Ga6AlP7 (space group R3m) (ε_[11-20] = +3%, uniaxial) was studied in GGA-PBE, where its calculated minimum direct band gap equals 1.347 eV.
In4GaAs5 (space group R3m) was studied in HSE, where its calculated minimum direct band gap equals 0.368 eV. When In0.8Ga0.2As (alloy, zinc blende, F-43m) is measured, the band gap is 0.55 eV (film, 77 K, photoluminescence).